Compound	Symmetry	System	measured	Method	Remark	Result
α-KrF2	I4/mmm	at 2 GPa	-	DFT (LDA)	without LO-TO splitting	highest Γ-point phonon frequency 522 cm^-1
Sc₃CoIn	P6₃/mmc	-	-	DFT (PBEsol)	-	calculated band gap 0.00 eV
VCu₂Ge	I4/mmm	under uniaxial strain of +2% in the [110] direction	-	DFT (r2SCAN)	-	mean lateral strain ε_lat -0.589 %
TaW₂S₄Se₂	P3m1	-	-	HSE03	-	electronic density of states near the Fermi level (within about 0.2 eV) 0.210 states/eV per atom
Zn2WO4	C2/c	-	-	MACE-MPA-0 (machine-learned potential)	-	G_VRH 35.40 GPa; E_Hill 90.11 GPa; VRH Poisson's ratio 0.273; longitudinal sound velocity vl (polycrystalline) 4.256 km/s; speed of sound (shear waves, polycrystal) 2.380 km/s; Debye temperature from elastic wave velocities 324.4 K
Rh4Ni3	Cm	at 5 GPa	-	SevenNet-0 (machine-learned potential)	-	V/N 12.8 Å³ per atom
tribromofluoromethane (CBr₃F)	Pnma	at 1.5 GPa	-	rVV10	doubtful	electron effective mass m* 1.01 m0
Mn₂Co₄SiGe	P4/mmm	+1% isotropic strain within the (001) plane	-	DFT (PBEsol)	-	V/N 11.1 Å³ per atom
TlRuCrO6	P312	-	-	SevenNet-0 (machine-learned potential)	-	V/N 12.3 Å³ per atom
orthorhombic AgCNS	Pnnm	under uniaxial strain of -1% in the [001] direction	-	DFT (r2SCAN)	-	mh* (harmonic average over directions) 0.905 m0; energy relative to the unstrained structure 0.105 meV/atom; tension-positive uniaxial stress -0.103 GPa
Li₂Ni₂TeO₆	C2/m	-	-	DFT (r2SCAN)	not the ground state; doubtful	mh* (harmonic average over directions) 4.246 m0
Pb2HgSSe2	Cmc21	-	-	DFT (r2SCAN)	-	V/N 28.7 Å³ per atom
TiSeS4	P2/m	-	-	r2SCAN+D3(BJ)	-	V/N 20.2 Å³ per atom
VMn₂	Fd3̄m	-	-	PBEsol+DMFT	-	largest screened d-shell local moment in the paramagnetic phase 0.422 μ_B; highest instantaneous on-site magnetic moment of the d electrons 1.997 μ_B; mass enhancement factor 1.450
CaAgTeF	P4/nmm	under uniaxial strain of -0.5% in the [001] direction	-	PET-MAD-S 1.6 (machine-learned potential)	-	energy relative to the unstrained structure 0.072 meV/atom; tension-positive uniaxial stress -0.225 GPa
MnMoO4	C2/c	-	-	HISS	not the ground state	magnetic moment 0.83 Bohr magnetons per atom
Nb₂TaSiGe₅	C2	-	-	PET-MAD-S 1.6 (machine-learned potential)	without LO-TO splitting	highest Γ-point phonon frequency 332 cm^-1
Cu₂CdZrTe₄	Aem2	-	-	DFT (PBEsol)	-	V/N 29.2 Å³ per atom
YNiZn₄	F4̄3m	-	-	DFT (r2SCAN)	-	formation enthalpy -0.20 eV per atom
TaMoCo₅Ru	P4/mmm	-	-	MACE-MPA-0 (machine-learned potential)	-	frequency of the lowest Γ-point optical mode (negative values denote imaginary frequencies) 115.8 cm^-1
YMnIn	C2/m	-	-	DFT (r2SCAN)	-	V/N 21.2 Å³ per atom
FrCsMnF₅	Pmmm	-	-	DFT (PBEsol)	-	V/N 21.7 Å³ per atom
cristobalite-type germanium dioxide	P4₁2₁2	+0.8% isotropic strain within the (100) plane	unstrained GeO2 (P42/mnm): volume 9.26 Å³/atom (diffraction)	hybrid DFT (HSE06)	-	V/N 15.8 Å³ per atom
δ-vanadyl phosphate	-	under uniaxial strain of +1% in the [001] direction	-	WC	-	energy relative to the unstrained structure 0.696 meV/atom; tension-positive uniaxial stress 1.632 GPa